Computed values

- Pb<sub>3</sub>As<sub>4</sub> [P-43m]: rev-vdW-DF2 density of states within about 0.2 eV of the Fermi level 0.192 states/eV per atom, shear modulus (Hill average) 14.36 GPa, Young's modulus (Hill average) 37.06 GPa, elastic constant C11 43.23 GPa, elastic constant C12 22.53 GPa, elastic constant C44 17.89 GPa
- Hf<sub>4</sub>N [Cmmm]: DFT (r2SCAN) density 13.04 g/cm³, mean distance to the nearest neighbour 2.229 Å, lattice constant a 7.478 Å, lattice constant b 7.603 Å, lattice constant c 3.261 Å, mean distance from the Hf site to its first shell of neighbours 2.233 Å
- Ta<sub>2</sub>Co [I4/mcm]: SevenNet-l3i5 (machine-learned potential) highest zone-centre vibration of the computed cell 248.4 cm⁻¹
- TiMoCu<sub>2</sub> [Imm2]: hybrid DFT (HSE06) calculated band gap 0.00 eV
- MnP-type PtGe [Pnma], ε<sub>biax</sub> = -1.5% in the (001) plane: DFT (r2SCAN) (remark: without LO-TO splitting) highest zone-center phonon 257 cm⁻¹
- CsS [Immm]: SCAN+rVV10 volume 41.7 Å³ per atom; vs expt.: volume 43.97 Å³/atom (diffraction)
- MgZn<sub>4</sub>O<sub>5</sub> [I-4]: DFT-PBEsol elastic constant C13 126.3 GPa, elastic constant C33 165.1 GPa, elastic constant C44 66.05 GPa, Poisson's ratio (Hill average) 0.367, longitudinal speed of sound in a polycrystal 6.122 km/s, transverse speed of sound in a polycrystal 2.802 km/s
- hexagonal GaTe [P6<sub>3</sub>/mmc]: SOGGA calculated smallest direct gap 0.619 eV; vs expt.: GaTe (P63/mmc): smallest direct gap 1.45 eV (film, optical transmission)
- NiAu<sub>2</sub>CuSn<sub>2</sub> [Immm], under 16 GPa: DFT-PBEsol volume 15.6 Å³ per atom
- W<sub>3</sub>VCN [Imm2], ε<sub>biax</sub> = -3% in the (010) plane: PET-MAD-S 1.6 (machine-learned potential) volume 11.3 Å³ per atom
- FeAu2Cu [P4/mmm]: EAM (force field) elastic constant C44 61.62 GPa, Poisson's ratio (Hill average) 0.374, longitudinal speed of sound in a polycrystal 3.658 km/s, transverse speed of sound in a polycrystal 1.642 km/s, elastic Debye temperature 227.1 K
- MgIn<sub>2</sub>HfO<sub>6</sub> [R3]: DFT-PBEsol shear modulus (Hill average) 68.73 GPa, Young's modulus (Hill average) 180.3 GPa, elastic constant C11 277.7 GPa, elastic constant C12 136.3 GPa, elastic constant C13 101.2 GPa, elastic constant C33 220.6 GPa
- CaCu<sub>2</sub>GeS<sub>4</sub> [I222]: PET-OMat-S (machine-learned potential) shear modulus (Hill average) 16.44 GPa, Young's modulus (Hill average) 44.86 GPa, Poisson's ratio (Hill average) 0.364, longitudinal speed of sound in a polycrystal 4.579 km/s, transverse speed of sound in a polycrystal 2.115 km/s, elastic Debye temperature 258.0 K
- ZnTaNO<sub>2</sub> [I4/mcm]: mBEEF volume 11.3 Å³ per atom
- RhSn<sub>2</sub> [I4/mcm]: hybrid DFT (HSE06) volume 19.4 Å³ per atom; vs expt.: volume 19.37 Å³/atom (diffraction)
- Ag<sub>2</sub>HgGeSe<sub>2</sub>Te<sub>2</sub> [Fmm2]: hybrid DFT (HSE06) calculated band gap 0.37 eV